DFT results

BaH2In2 in P-3m1; DFT-r2SCAN; average volume per atom: 21 Å^3/atom
BaCdPd in P63/mmc; DFT-r2SCAN; average volume per atom: 29 Å^3/atom
AgInTe2 in Pmc21; r2SCAN+rVV10; average volume per atom: 33 Å^3/atom; vs lab value: AgInTe2 (I-42d): volume = 33.02 Å³/atom (diffraction)
CaGeO3 wollastonite in P-1; r2SCAN+rVV10; average volume per atom: 14 Å^3/atom; vs lab value: volume = 14.31 Å³/atom (diffraction)